## Ca4LaO(BO3)3 [Cm]
LAK results
elastic constant C33: 163 GPa
elastic constant C44: 33.9 GPa
elastic constant C66: 51.5 GPa

## olivine-type Cd₂GeO₄ [Pnma]
MS2 results
heat of formation: -1.4 eV atom⁻¹

## CdI2-type GeI₂
r²SCAN+rVV10, corrected for spin-orbit coupling results
heat of formation: -0.3 eV atom⁻¹
observed: formation enthalpy -88.002 kJ/mol (298 K)

## skutterudite RhAs₃
revTPSS results
cell length a: 8.472 Å
observed: a = 8.445 Å (skutterudite)

## L12 AlZr₃
B3LYP results
compression modulus: 98 GPa

## LuNaS₂ [R3̄m]
optB86b-vdW results
heat of formation: -1.9 eV atom⁻¹

## NiLu [Pnma]
OFR2 results
cell length a: 6.869 Å
b-axis length: 3.997 Å
c-axis lattice parameter: 5.274 Å

## MnGeP₂ [I4̄2d], on the r2SCAN structure
G0W0 from r²SCAN+U results
calculated minimum direct band gap: 2.40 eV

## hexagonal CdSe
r²SCAN+rVV10 results
total (electronic + ionic) dielectric constant: 10
observed: static permittivity 10.6 (wurtzite, 300 K)

## orthorhombic perovskite ZrBaS₃
BLYP results
heat of formation: -1.9 eV atom⁻¹

## Al₂Ca₃Si₃O₁₂ garnet
PBE+D3 results
high-frequency dielectric constant: 3.24

## scheelite-type MoCaO₄ [I4₁/a]
MS2 results
remark: without LO-TO splitting
highest Γ-point phonon frequency: 888 cm^-1
observed: highest zone-centre phonon 879 cm⁻¹ (spontaneous Raman)

## Ba2ZnSi2O7 [C2/c]
r²SCAN+D3 results
heat of formation: -3.0 eV atom⁻¹

## C14 Mn₂Sc [P6₃/mmc]
PBE+D3 results
volume: 14 Å³ per atom

## Bi₄GeTe₇ [P3̄m1]
r²SCAN+rVV10, corrected for spin-orbit coupling results
heat of formation: -0.2 eV atom⁻¹
observed: formation enthalpy -231.7 kJ/mol (powder, 298 K, EMF of concentration cells)

## NiB [Cmcm]
optB86b-vdW results
cell length a: 2.938 Å
b-axis length: 7.340 Å
c-axis lattice parameter: 2.976 Å
observed: a = 2.925, b = 7.396, c = 2.966 Å (diffraction, on the paper's own axes)